{"formula": "ScRuNiZn", "sg": "Pmmm", "xc": "HISS", "calculated electronic band gap [eV]": 0.00}
{"formula": "Zr2Ti3VO2", "sg": "#44", "xc": "HSE12s", "calculated electronic band gap [eV]": 0.00}
{"formula": "Pt3Pd", "sg": "I4/mmm", "case": "+3% biaxial strain in the (001) plane, other dimensions held", "xc": "HSE", "calculated electronic band gap [eV]": 0.00}
{"formula": "AlBN2", "sg": "R3m", "xc": "HSE", "calculated electronic band gap [eV]": 4.20}
{"formula": "MgTiN2", "sg": "#166", "case": "external pressure of 1.5 GPa", "xc": "r²SCAN", "calculated electronic band gap [eV]": 0.64}
{"formula": "barium magnesium tetrafluoride", "sg": "#63", "xc": "HSE", "calculated electronic band gap [eV]": 9.41, "experimental value": "BaMgF4 (Cmc21): optical gap = 9.5 eV (absorption onset from transmission and excitation spectra)"}
{"formula": "IrNi2InB", "sg": "#123", "xc": "optB86b-vdW", "calculated electronic band gap [eV]": 0.00}
{"formula": "TaAu5", "sg": "C2/m", "case": "at 12 GPa", "xc": "GGA-PBEsol", "calculated electronic band gap [eV]": 0.00}